Computed values

ScGeSbTe4, ultrathin sheet / DFT-PBEsol (remark: doubtful) / ionization potential 4.77 eV
MnBSbO5 (space group #152) / PBE+U / largest spin moment on one atom 4.650 μB
In5GaTe2Se4, ultrathin sheet, biaxially strained in plane by +3% / DFT-PBE / mean electron mass 0.17 electron masses
MoIrGe2 (space group P21), -2.4% biaxial strain in the (001) plane / MACE-MPA-0 (machine-learned potential) / energy relative to the unstrained cell 10.39 meV/atom / mean in-plane stress, positive in tension -4.729 GPa
W2Mo2Ge3Si5 (space group Pm) / optB88-vdW / density of states within about 0.4 eV of the Fermi level 0.193 states/eV per atom
ordered Ge0.25Si0.75 (space group #115) / DFT (LDA) (remark: without LO-TO splitting) / top optical phonon 490 cm⁻¹ [expt.: Ge0.25Si0.75 (diamond-type random alloy, Fd-3m): highest zone-centre phonon 502 cm⁻¹ (film, 300 K, Raman scattering)]
Ca2Y2CSb2 (space group #187), keeping the Ca2Y2CAs2 lattice / DFT-PBE (remark: doubtful) / density of states within about 0.2 eV of the Fermi level 0.119 states/eV per atom
Nb2Ru4CuAl3 (space group #38), +1.6% equibiaxial strain in (010) / PET-MAD-S 1.6 (machine-learned potential) / energy relative to the unstrained cell 6.707 meV/atom / mean in-plane stress, positive in tension 4.464 GPa
WSeTe (space group #186) / LAK / calculated band gap 0.89 eV
RuIr (space group P-6m2) / DFT-PBEsol / resistivity times mean free path, ρλ (in the basal plane) 5.114 10⁻¹⁶ Ω m² / resistivity times mean free path, ρλ (along c) 4.699 10⁻¹⁶ Ω m²
GeSiO4 (space group P63), on the lattice of SnSiO4 / MACE-MPA-0 (machine-learned potential) (remark: without LO-TO splitting) / top optical phonon 1050 cm⁻¹
half-Heusler VNiAs (space group #216) / SevenNet-l3i5 (machine-learned potential) / shear modulus (Hill average) 22.78 GPa / Young's modulus (Hill average) 64.16 GPa / elastic constant C11 161.8 GPa / elastic constant C12 93.95 GPa / elastic constant C44 17.37 GPa / Poisson's ratio (Hill average) 0.408